Cd₂Zn₂Te₃Se (C2, #5) | hybrid DFT (HSE06) | calculated VBM–CBM gap: 1.76 eV
Ag₂PbGeS₄ (Ama2, #40) | DD-r2SCANH with spin-orbit coupling | calculated VBM–CBM gap: 1.98 eV; vs measured: band gap = 1.68 eV (orthorhombic)
PrTa₃O₉ (P2₁/m, #11) | hybrid DFT (HSE06) (remark: 4f levels left out) | calculated VBM–CBM gap: 4.75 eV
potassium trichlorocuprate(I) (Pnma, #62) | hybrid DFT (HSE06) | calculated VBM–CBM gap: 3.96 eV
samarium sesquitelluride (Pnma, #62) | hybrid DFT (HSE06) (remark: 4f levels left out) | calculated VBM–CBM gap: 0.38 eV; vs measured: band gap = 0.7 eV
Li₂ZnGeTe₄ (I4̄, #82) | hybrid DFT (HSE06) | calculated VBM–CBM gap: 1.74 eV
La6UO12 (R-3) | hybrid DFT (HSE06) | calculated VBM–CBM gap: 3.72 eV
Sr₃P₃N₇ (P2/c, #13) | hybrid DFT (HSE06) | calculated VBM–CBM gap: 4.54 eV